How well do first-principles methods describe LaV2O6(IO3) (Pbcm)?

Volume
- expt.: 14.53 Å³/atom (293 K, diffraction)
- calculated, r2SCAN: 14.56 Å³/atom